Simulation summary

BaPb3S4 (Cmmm) | optB88-vdW | calculated smallest direct gap 0.974 eV
ordered Mg0.4Cd0.6S (I-4m2), using the Mg2Cd3Se5 cell parameters | DFT-HSE06 | calculated smallest direct gap 2.422 eV | Voigt–Reuss–Hill shear modulus 20.85 GPa | Hill-averaged Young's modulus 51.15 GPa | elastic stiffness c11 63.47 GPa | elastic stiffness c12 8.77 GPa | elastic stiffness c13 21.92 GPa
MgAg2ZrSe4 (I-4), (001) biaxial strain, ε = +2.4% | DFT-HSE06 | calculated smallest direct gap 3.034 eV | reciprocal of the direction-averaged inverse hole effective mass 1.060 m₀ | strain energy 3.244 meV/atom | average of the two in-plane principal stresses (tension taken as positive) 0.774 GPa
LiTaIrAl (F-43m) | HISS | calculated smallest direct gap 2.347 eV | reciprocal of the direction-averaged inverse hole effective mass 0.322 m₀
C8H4N2S2 (P21/c) | GW (G0W0 from r2SCAN) | calculated smallest direct gap 5.090 eV
C9H5N (P-1), at 1 GPa | r2SCAN+rVV10 | calculated smallest direct gap 3.089 eV
CdZnAsH (R-3m) | r2SCAN-L | calculated smallest direct gap 1.300 eV
ordered Zr0.75Ti0.25Se2 (Cmmm), uniaxial strain ∥ [010]: +3%, transverse dimensions constant | sX-LDA | calculated smallest direct gap 0.349 eV
scheelite-type BaWO4 (I41/a) | TPSSh | calculated smallest direct gap 5.870 eV
CdZnPbO4 (P2/m), on the lattice of CdZnSnO4 | DFT (LDA) (remark: doubtful: the gap is so narrow that the bands may be crossed or inverted) | calculated smallest direct gap 0.105 eV
SrAl2HfO6 (R32) | DFT-HSE06 | calculated smallest direct gap 5.332 eV
OII-HfO2, (001) biaxial strain, ε = +3% | DFT-HSE06 | calculated smallest direct gap 5.042 eV [experiment: unstrained HfO2 (monoclinic, P21/c): smallest direct gap = 5.61 eV (powder, 300 K, diffuse reflectance)]